DFT results

- ordered Si$_{0.5}$Ge$_{0.5}$ (#187): PET-OMat-S (machine-learned potential) volume per atom 22 A^3/atom
- RbLaSnBr$_{6}$ (#149): HSE06 theoretical minimum direct energy gap 4.298 eV
- IrAg2Cu3 (P2/m): PBEsol formation energy 0.2 eV/atom
- YSc$_{2}$InN$_{4}$ (#65), ε$_{biax}$ = +0.5% in the (001) plane: r2SCAN longest Sc bond length in the first coordination shell 2.357 Å, strain perpendicular to the (001) plane -0.260 %
- AuSbO4 (I-4): PET-MAD-S 1.6 (machine-learned potential) lowest Γ-point phonon frequency excluding acoustic modes (imaginary reported as negative) 154.8 cm⁻¹, average lattice thermal conductivity at 300 K 9.777 W m-1 K-1, κ$_{L}$ perpendicular to c at 300 K 12.14 W m-1 K-1, c-axis component of the lattice thermal conductivity tensor at 300 K 5.050 W m-1 K-1, mean phonon thermal conductivity κ$_{ph}$ at 300 K, excluding phonon-isotope scattering 9.800 W m-1 K-1
- tungsten triselenide (#204): HSE06 formation energy -0.1 eV/atom
- IrAl$_{7}$ (#47): PBEsol (remark: without LO-TO splitting) highest Γ-point phonon frequency 408 cm⁻¹
- MgGa$_{2}$SiN$_{4}$ (#121), ε$_{biax}$ = -1.5% in the (001) plane: GW (G0W0 from r²SCAN) theoretical minimum direct energy gap 4.834 eV
- Mg5PdSn (P4/mmm): PET-MAD-S 1.6 (machine-learned potential) (remark: without LO-TO splitting) highest Γ-point phonon frequency 279 cm⁻¹
- ZnAl$_{2}$SeTe$_{3}$ (#1), ε_[001] = -2.25%, uniaxial: HSE06 theoretical band gap 2.5 eV
- CsCl-type PdLi (Pm-3m): r2SCAN volume per atom 13 A^3/atom [measured: volume 13.31 Å³/atom (diffraction)]
- ScBr$_{2}$I (#12): r²SCAN+rVV10 (remark: doubtful: the gap is so narrow that the bands may be crossed or inverted) theoretical minimum direct energy gap 0.100 eV
- HgSnCl6 (R-3): PBEsol electron effective mass m* 0.40 m₀
- ZrTaNb2 (Fm-3m): revTPSS density of states N(E) averaged over approximately E$_{F}$ ± 0.2 eV 1.706 states/eV per atom, ⟨v$_{F}$⟩ 4.418 10⁵ m/s
- SrRu2BGe2 (P4/mmm): PET-OMAD-S (machine-learned potential) lowest Γ-point phonon frequency excluding acoustic modes (imaginary reported as negative) 119.3 cm⁻¹
- C54 TiSi2 (Fddd), -0.8% biaxial strain in the (100) plane: r2SCAN lattice parameter a 4.793 Å, b 8.165 Å, lattice parameter c 8.450 Å, mass density 4.179 g/cm3, mean NN distance 2.515 Å, shortest center-to-vertex distance in the Ti coordination polyhedron 2.530 Å [measured: TiSi2 (Fddd): a = 4.8, b = 8.27, c = 8.55 Å (quoted from Rosenkranz and Frommeyer, on the paper's own axes); unstrained TiSi2 (orthorhombic, Fddd): density 4150 kg/m³]
- ordered Mg$_{0.75}$Hg$_{0.25}$Te (#6): SevenNet-l3i5 (machine-learned potential) volume per atom 35 A^3/atom
- Sc$_{3}$TiCu$_{4}$ (#123): AM05 density of states N(E) averaged over approximately E$_{F}$ ± 0.2 eV 0.886 states/eV per atom, spin polarisation of the electronic states near the Fermi level 14.49 %, maximum atom-resolved spin moment 0.524 μB
- B3 zinc(II) oxide, ε_[001] = +1.5%, uniaxial: PET-OMat-S (machine-learned potential) average lattice thermal conductivity at 300 K 53.82 W m-1 K-1, κ$_{L}$ perpendicular to c at 300 K 52.10 W m-1 K-1, c-axis component of the lattice thermal conductivity tensor at 300 K 57.27 W m-1 K-1, mean phonon thermal conductivity κ$_{ph}$ at 300 K, excluding phonon-isotope scattering 59.17 W m-1 K-1 [measured: unstrained ZnO (P63mc): thermal conductivity 54 W/(m K) (single crystal, along c, 300 K); unstrained ZnO (wurtzite, P63mc): thermal conductivity 60 W/(m K) (300 K), thermal conductivity 60 W/(m K) (in the basal plane)]
- MgHfIrIn (#216): rSCAN volume per atom 18 A^3/atom
- In$_{2}$BiS (#166): PET-OMat-S (machine-learned potential) shear modulus (VRH average) 8.48 GPa, modulus of elasticity (Hill average) 23.88 GPa, single-crystal elastic constant C11 58.29 GPa, single-crystal elastic constant C12 42.22 GPa, single-crystal elastic constant C13 32.77 GPa, single-crystal elastic constant C33 60.14 GPa
- disilver trioxide (#43), ε_[001] = +1.5%, uniaxial: r2SCAN lowest Γ-point phonon frequency excluding acoustic modes (imaginary reported as negative) 108.2 cm⁻¹
- Al$_{4}$NPAs$_{2}$ (#111), ε$_{biax}$ = -2% in the (001) plane: MS2 volume per atom 18 A^3/atom
- ZrIrRhNi (Pmmm): HSEsol density of states N(E) averaged over approximately E$_{F}$ ± 0.2 eV 0.623 states/eV per atom, ⟨v$_{F}$⟩ 4.581 10⁵ m/s
- Sc$_{3}$BiAs$_{4}$O$_{16}$ (#3): PBEsol polycrystalline longitudinal elastic wave velocity v$_{l}$ 6.170 km s⁻¹, isotropic aggregate V$_{S}$ 3.002 km s⁻¹, Debye temperature (elastic) 448.7 K
- MoPtNi2 (Pmm2): PBEsol lowest Γ-point phonon frequency excluding acoustic modes (imaginary reported as negative) 119.9 cm⁻¹, electron mean free path λ (300 K) 6.683 nm
- V$_{6}$AlSn (#200): PBEsol+SOC density of states N(E) averaged over approximately E$_{F}$ ± 0.2 eV 1.788 states/eV per atom
- SrCu$_{2}$O$_{3}$ (#65): PBEsol volume per atom 13 A^3/atom
- TaMo$_{5}$Rh$_{2}$ (#115): OFR2 theoretical band gap 0.0 eV
- WMoRu2 (Pmmm): optPBE-vdW (remark: without LO-TO splitting) highest Γ-point phonon frequency 215 cm⁻¹
- cubic perovskite strontium ferrate(IV): rSCAN volume per atom 11 A^3/atom
- Hg$_{6}$S$_{2}$SeTe$_{3}$ (#156): PET-OMat-S (machine-learned potential) volume per atom 33 A^3/atom